DFT results

revPBE run on PdAuSn8 (No. 21), uniaxial [010] strain of +1.5% finished: density of states within about 0.2 eV of the Fermi level = 0.442 states/eV per atom
DFT-PBEsol run on NiAs-type NiTe (No. 194), under biaxial strain of -0.5% in the (0001) plane finished: density of states within about 0.2 eV of the Fermi level = 0.590 states/eV per atom, mean Fermi velocity = 4.954 10⁵ m/s, energy relative to the unstrained cell = 0.558 meV/atom, mean in-plane stress, positive in tension = -1.044 GPa
DFT-PBEsol run on B2 NbRu (Pm-3m) finished: density of states within about 0.2 eV of the Fermi level = 1.499 states/eV per atom, mean Fermi velocity = 3.252 10⁵ m/s
DFT-r2SCAN run on Ta2Nb2TiC5 (No. 8) finished: density of states within about 0.2 eV of the Fermi level = 0.289 states/eV per atom
DFT-r2SCAN run on NbGa2 (P6222) finished: density of states within about 0.2 eV of the Fermi level = 0.608 states/eV per atom
r²SCAN+rVV10 run on MoVS2Se2 (P-6m2) finished: density of states within about 0.2 eV of the Fermi level = 0.273 states/eV per atom, spin polarisation near the Fermi level = -46.06 %, largest spin moment on one atom = 0.965 μB
r²SCAN+D3(BJ) run on AuBiH4 (No. 65) finished: density of states within about 0.2 eV of the Fermi level = 0.225 states/eV per atom
PBE+D3(BJ) run on AgAu2Bi (No. 216) finished: density of states within about 0.2 eV of the Fermi level = 0.393 states/eV per atom, mean Fermi velocity = 10.06 10⁵ m/s
DFT-PBEsol run on CoCu3 (Cmme) finished: density of states within about 0.2 eV of the Fermi level = 0.601 states/eV per atom, spin polarisation near the Fermi level = -48.32 %, largest spin moment on one atom = 1.679 μB
DFT-PBE run on HfZr2N3 (No. 164), uniaxial [0001] strain of +0.75% finished: density of states within about 0.2 eV of the Fermi level = 0.318 states/eV per atom, energy relative to the unstrained cell = 0.606 meV/atom, uniaxial stress, positive in tension = 2.294 GPa
DFT-PBE run on Sc3Y2N5 (No. 166), lattice parameters set to Sc3In2N5 values finished: density of states within about 0.2 eV of the Fermi level = 0.024 states/eV per atom
DFT (LDA) run on D022 Mn3Ga (I4/mmm), +3% uniaxial strain along [100] finished: density of states within about 0.2 eV of the Fermi level = 0.986 states/eV per atom, mean Fermi velocity = 2.492 10⁵ m/s, spin polarisation near the Fermi level = -40.19 %, largest spin moment on one atom = 2.247 μB; vs expt.: unstrained Mn3Ga (I4/mmm): ordered moment = 2 μB (powder, for Mn, neutron diffraction)